## Au2PdInSn4 (space group P2/m), +0.75% biaxial strain in the (001) plane
DFT-PBEsol results
density of electronic states g(E) within roughly 0.2 eV on either side of the Fermi level: 0.421 states/eV per atom
ΔE vs. the undeformed cell: 0.510 meV per atom
avg. in-plane stress (+ = tension): 0.558 GPa

## Ge2 Ni1 Pd1 (space group P2$_1$/m), biaxially strained by +1.5% in the (010) plane
DFT-PBEsol results
density of electronic states g(E) within roughly 0.2 eV on either side of the Fermi level: 0.359 states/eV per atom
ΔE vs. the undeformed cell: 2.676 meV per atom
avg. in-plane stress (+ = tension): 1.563 GPa

## Ag1 Au1 Cu1 Sn1 (space group P3m1)
DFT (LDA) results
density of electronic states g(E) within roughly 0.2 eV on either side of the Fermi level: 0.343 states/eV per atom

## Co1 Mo1 Ni1 Si6 (space group I4mm), biaxially strained by -1.5% in the (001) plane
DFT-PBE results
density of electronic states g(E) within roughly 0.2 eV on either side of the Fermi level: 0.318 states/eV per atom
ΔE vs. the undeformed cell: 3.794 meV per atom
avg. in-plane stress (+ = tension): -2.784 GPa

## Ta2TiSi6 (space group C222)
optB88-vdW results
density of electronic states g(E) within roughly 0.2 eV on either side of the Fermi level: 0.246 states/eV per atom

## Ge2 Ru6 Si1 (space group P-6)
SCAN results
density of electronic states g(E) within roughly 0.2 eV on either side of the Fermi level: 0.656 states/eV per atom

## Al2 C2 Ta1 Zr3 (space group P3m1)
DFT-PBE results
density of electronic states g(E) within roughly 0.2 eV on either side of the Fermi level: 0.363 states/eV per atom

## Ni (space group Fm-3m), -0.75% uniaxial strain along [110]
RPBE results
density of electronic states g(E) within roughly 0.2 eV on either side of the Fermi level: 1.726 states/eV per atom
avg. Fermi velocity v$_F$: 2.747 10⁵ m/s
spin polarization near E$_F$: -80.02 %
largest atomic spin magnetic moment: 0.679 μB
ΔE vs. the undeformed cell: 0.499 meV per atom
σ (uniaxial, tension positive): -1.919 GPa
experiment: unstrained Ni (Fm-3m): ordered moment = 0.6 μB (for Ni, reduced to saturation at 0 K)

## HfVNb2N4 (space group P2/m)
r2SCAN+rVV10 results
remark: doubtful: the run may have ended in a false, metastable or unconverged electronic or spin state
density of electronic states g(E) within roughly 0.2 eV on either side of the Fermi level: 0.526 states/eV per atom
largest atomic spin magnetic moment: 0.036 μB

## La3 Sn1 (space group Pm-3m)
DFT-r2SCAN results
density of electronic states g(E) within roughly 0.2 eV on either side of the Fermi level: 1.294 states/eV per atom
modulus of rigidity (Hill average): 23.97 GPa
VRH Young's modulus: 61.09 GPa
stiffness matrix element C11: 69.20 GPa
stiffness matrix element C12: 33.14 GPa
stiffness matrix element C44: 29.00 GPa

## Rh2 Si2 Th1 (space group I4/mmm)
PBEsol+SOC results
density of electronic states g(E) within roughly 0.2 eV on either side of the Fermi level: 0.537 states/eV per atom

## C1 Ge1 Ti1 W1 (space group R3m)
PBE+rVV10L results
density of electronic states g(E) within roughly 0.2 eV on either side of the Fermi level: 0.631 states/eV per atom
avg. Fermi velocity v$_F$: 4.294 10⁵ m/s

## Bi1 Ga1 Ge2 Te5 (space group P3m1), under uniaxial strain of +3% in the [1-100] direction, other dimensions fixed
rev-vdW-DF2 results
remark: doubtful: the cells may differ in a second way, such as a distortion that only some of them made, so their differences needn't come from the stated change
density of electronic states g(E) within roughly 0.2 eV on either side of the Fermi level: 0.392 states/eV per atom
ΔE vs. the undeformed cell: 3.670 meV per atom

## As2 B1 In1 (space group P3m1)
DFT-PBEsol results
density of electronic states g(E) within roughly 0.2 eV on either side of the Fermi level: 0.169 states/eV per atom
avg. Fermi velocity v$_F$: 3.996 10⁵ m/s

## Au2 Fe1 Ni1 (space group P4/mmm)
DFT-r2SCAN results
density of electronic states g(E) within roughly 0.2 eV on either side of the Fermi level: 0.605 states/eV per atom
avg. Fermi velocity v$_F$: 4.443 10⁵ m/s
spin polarization near E$_F$: -41.00 %
largest atomic spin magnetic moment: 3.229 μB

## Al5 Co1 Ni3 Ru1 (space group Amm2), uniaxially strained by +3% along [010]
DFT-PBE results
density of electronic states g(E) within roughly 0.2 eV on either side of the Fermi level: 0.475 states/eV per atom
spin polarization near E$_F$: -8.21 %
largest atomic spin magnetic moment: 0.608 μB
ΔE vs. the undeformed cell: 8.143 meV per atom
σ (uniaxial, tension positive): 7.018 GPa